First-principles data

When the (110) surface of TiTaW2 (space group F-43m) (4.5 Å film) is calculated with AM05, the work function Φ is 4.04 eV.

When VTaO₅(100) (space group P4/n) (film thickness 6.8 Å) is calculated with MS1 (remark: doubtful: it includes the strain energy of another functional's geometry), the surface energy σ is 0.59 J/m².

We ran r²SCAN+SOC on an Al atom occupying a Ga lattice site (AlGa) in SnGaRu₂Sc₄ (space group R3̄m) (1 out of 4) and found that its D(E) averaged from about 0.4 eV below to about 0.4 eV above EF is 0.475 states/eV per atom.

We ran r²SCAN on silver aluminium sulfide (AgAlS₂) (space group P3m1) and found that its median photon energy hν for optical transitions is 6.219 eV.

When molybdenum monoboride (MoB) (space group Pnma) is calculated with GGA-PBEsol, the D(E) averaged from about 0.4 eV below to about 0.4 eV above EF is 0.539 states/eV per atom, the G_VRH is 148.9 GPa, the Hill-averaged Young's modulus is 387.9 GPa, the isotropic Poisson ratio (VRH) is 0.302, the polycrystalline longitudinal elastic wave velocity vl is 7.777 km s⁻¹ and the polycrystalline transverse sound velocity is 4.141 km s⁻¹. In the lab, MoB (α, I41/amd) shows a Young's modulus of 345 GPa (298 K).

When SnHfS₄ (space group Pmc2₁) is calculated with TASK, the calculated direct gap Eg,dir is 1.898 eV.

We ran DD-RSH-CAM on a neutral Zn vacancy (2-fold site) in ZnSnSiO5 (space group Amm2) (48-atom cell) (remark: doubtful) and found that its calculated largest gap near EF is 1.898 eV and its calculated ε(lowest unoccupied) − ε(highest occupied) is 1.898 eV.

We ran rMS-RPBEl on a sheet of Sb₄S₃Te₃ (space group P2/m) (3-layer) and found that its ionisation energy is 4.73 eV.

When a Si atom occupying a C lattice site (SiC) in orthorhombic tungsten semicarbide (1 out of 8) is calculated with MS2, the D(E) averaged from about 0.4 eV below to about 0.4 eV above EF is 0.494 states/eV per atom.

When a Te atom occupying a Cu lattice site (TeCu) (site 1 of 2) in kesterite CZTSe (space group I4̄) (1 out of 8) is calculated with SevenNet-l3i5 (machine-learned potential), the ΔE_sub is 1.55 eV.

When a neutral O vacancy (site 2 of 3) in VIrO5 (space group C2/c) (28-atom cell) is calculated with HSE, the D(E) averaged from about 0.4 eV below to about 0.4 eV above EF is 0.158 states/eV per atom.

When a S atom occupying a N lattice site (SN) (site 2 of 2) in Hf₈CN₄ (space group R3̄m) (1 out of 8) is calculated with r²SCAN+D3(BJ)-ATM (remark: doubtful: it includes the strain energy of another functional's geometry), the ΔE_sub is 2.03 eV.

When Cd₄At₇Cl (space group P1) is calculated with PET-MAD-S 1.6 (machine-learned potential), the V/N is 42.7 Å3/atom.

When a Pd atom occupying a Co lattice site (PdCo) (site 3 of 3) in Co₃Ta (space group I4/mmm) (1 out of 24) is calculated with r²SCAN+rVV10 (remark: doubtful: the cells may be in different spin or electronic states, so their differences needn't come from the stated change), the D(E) averaged from about 0.4 eV below to about 0.4 eV above EF is 0.769 states/eV per atom and the total spin magnetic moment of the cell is 17.13 μB.

We ran HSE on Ni₅Ru (space group Amm2) and found that its magnetic moment is 1.04 μB per atom.

When MoWV₆ (space group Amm2) is calculated with HSE, the D(E) averaged from about 0.4 eV below to about 0.4 eV above EF is 1.000 states/eV per atom.

We ran DD-PBE0 on a neutral O vacancy (6-fold site) in LiBa4Ta3O12 (space group Im-3m) (40-atom cell) and found that its calculated largest gap near EF is 2.237 eV and its calculated ε(lowest unoccupied) − ε(highest occupied) is 1.665 eV.

We ran HSE on a P atom occupying a Te lattice site (PTe) in Cd₂Mg₂S₃Te (space group P3m1) (1 out of 4) (remark: doubtful) and found that its calculated largest gap near EF is 1.031 eV, its total spin magnetic moment of the cell is 0.000 μB and its largest atomic spin magnetic moment is 0.000 μB.

We ran r²SCAN on Pt₂Rh₄Sc₂B(101) (space group I4/mmm) (film thickness 18.4 Å) and found that its work function Φ is 4.85 eV.

We ran r²SCAN on neutral antisite Ag on the La sublattice (AgLa) (14-fold site) in AgLa₆Mg₅ (space group Cmmm) (supercell of 36 atoms) and found that its D(E) averaged from about 0.4 eV below to about 0.4 eV above EF is 0.995 states/eV per atom.

We ran PET-OMat-S (machine-learned potential) on CoFe₃Mn(100) (space group Imm2) (film thickness 4.8 Å) (remark: doubtful: the cells may differ in a second way, such as a distortion that only some of them made, so their differences needn't come from the stated change) and found that its surface energy σ is 2.59 J/m².

When V₂Ti₂N (space group P4/mmm) is calculated with HISS, the V/N is 12.8 Å3/atom.

When a neutral Ga vacancy defect (VGa) (4-fold site) in Ga₃AuBa₂Ge₄ (space group P4̄m2) (30-atom supercell, elemental reference states) is calculated with HSE (remark: doubtful: it includes the strain energy of another functional's geometry), the energy of formation is 0.19 eV.

When Al₃CuTi₂ (space group P6₃/mmc) is calculated with r²SCAN, the formation energy from the elements is -0.45 eV/atom.

When Cu₂NiCo (space group R3̄m) is calculated with TM, the D(E) averaged from about 0.2 eV below to about 0.2 eV above EF is 0.679 states/eV per atom, the average band velocity magnitude at EF is 4.035 10⁵ m/s, the spin polarization ratio near the Fermi energy is -38.70 % and the largest atomic spin magnetic moment is 1.703 μB.

When Pb₂SeTe(101) (space group P4/nmm) (film thickness 8.4 Å) is calculated with HSE12, the calculated band gap Eg is 1.18 eV. In experiments on bulk PbSe0.5Te0.5 (alloy, Fm-3m), the band gap is 0.3 eV (300 K, optical gap).

When InZnNO(100) (space group Pca2₁) (film thickness 8.8 Å) is calculated with HSE, the calculated direct gap Eg,dir is 1.637 eV.

We ran r²SCAN on a sheet of ZrHf₂S₄Se₂ (space group C2) (1L nanosheet) and found that its ionisation energy is 6.39 eV.

When the (001) surface of HfCoAl2 (space group Cmcm) (13.2 Å film) is calculated with HISS (remark: doubtful: it includes the strain energy of another functional's geometry), the surface energy σ is 2.32 J/m².

We ran GGA-PBEsol on Cr substituting for Co in Heusler Co2MnGa (space group Fm-3m) (1 in 16) (remark: doubtful) and found that its D(E) averaged from about 0.4 eV below to about 0.4 eV above EF is 0.668 states/eV per atom, its spin polarization ratio near the Fermi energy is 57.27 %, its total spin magnetic moment of the cell is 29.58 μB and its largest atomic spin magnetic moment is 2.646 μB.

We ran HSE on a Sb atom occupying a Bi lattice site (SbBi) (3-fold site) in TiBi₂CaO₆ (space group R3) (1 out of 6) and found that its a-axis lattice constant is 5.798 Å, its c-axis lattice parameter is 14.79 Å, its average distance from the impurity site to the 3 nearest atoms is 2.041 Å and its ΔV/V (per-atom volumes) is 1.389 %.

We ran PBEsol+DMFT on Rh₂DySi₂(100) (space group I4/mmm) (film thickness 4.0 Å) (remark: 4f levels left out) and found that its calculated band gap Eg is 0.00 eV.